DFT results

| Crystal | Symmetry | System | Functional | Remark | Result | experiment |
|---|---|---|---|---|---|---|
| LaYNb2O8 | C2 | - | MACE-MPA-0 (machine-learned potential) | - | polycrystalline shear modulus in the Voigt-Reuss-Hill approximation 47.62 GPa; Young's modulus (Voigt–Reuss–Hill average) 126.2 GPa; ω_max(Γ) of the simulation cell 766.6 1/cm; ν (Hill average) 0.325; isotropic aggregate V_P 5.774 km/s; isotropic aggregate V_S 2.938 km/s | - |
| GeN₄Si₂ | Pm | neutral germanium vacancy defect (site 2 of 2), 28-atom cell | GGA-PBEsol | - | average outward relaxation of the first-neighbor shell around the defect -0.010 Å; maximum change in position of a host atom 0.226 Å | - |
| fluorite-type CoSi2 | Fm-3m | - | RPBE | - | DOS within ~0.2 eV of E_F 0.342 states/eV per atom; average Fermi velocity 7.450 10⁵ m/s | - |
| α-NiS | - | (112̄0)-oriented surface, 8.5 Å film | GGA-PBEsol | - | computed energy band gap 0.00 eV | bulk NiS (hexagonal NiAs-type, low-temperature phase, P63/mmc): band gap 0.15 eV (single crystal, optical reflectivity) |
| wolframite-type O₄ScTa | - | - | GGA-PBE | - | minimum interatomic distance 1.911 Å | - |
| B₆Mg₂Y | P2/m | - | optB88-vdW | - | DOS within ~0.4 eV of E_F 0.192 states/eV per atom | - |
| PtNiGeSi | P21/m | (010) surface, 7.2 Å film | GGA-PBE | - | E_surf 1.39 J/m^2 | - |
| chalcopyrite GeP₂Zn | I4̄2d | (110)-oriented surface, 3.9 Å film | LDA | - | electron affinity (EA) 4.52 eV | GeP2Zn (I-42d): electron affinity 3.5 eV |
| Ge2ScSbTe5 | Cm | (010) surface, 8.9 Å film | r²SCAN | - | computed direct band gap 0.462 eV | - |
| LiTaZr | P6₃/mmc | (101̄0)-oriented surface, 4.1 Å film | GGA-PBE | - | computed energy band gap 0.00 eV | - |
| NbO₁₀Ta₂V | Pm | - | GGA-PBEsol | - | average distance from Nb to its 6 nearest neighbors 1.982 Å; average distance from V to its 6 nearest neighbors 1.945 Å | - |
| As₃Ga₅P₂ | Cm | (010)-oriented surface, 5.9 Å film | HSE06@PBE | doubtful: the k-points may have missed a band edge, or a crossing of bands | computed direct band gap 1.300 eV | bulk GaAs0.6P0.4 (alloy, F-43m): band gap 1.91 eV (300 K) |
| HgLiNa | P6̄m2 | - | PBE+D3(BJ) | - | DOS within ~0.4 eV of E_F 0.456 states/eV per atom | - |
| CuInSe2 | P3m1 | neutral Se vacancy (next to 1 Cu and 3 In), 36-atom cell | GGA-PBE | - | average outward relaxation of the first-neighbor shell around the defect -0.227 Å; maximum change in position of a host atom 0.482 Å | - |
| CdTe₃Zn₂ | I4̄m2 | (100)-oriented surface, 8.8 Å film | GGA-PBEsol | - | computed direct band gap 1.619 eV | - |
| PdZnZr₂ | P4/mmm | (110)-oriented surface, 9.5 Å film | revPBE | - | DOS within ~0.2 eV of E_F 1.239 states/eV per atom | - |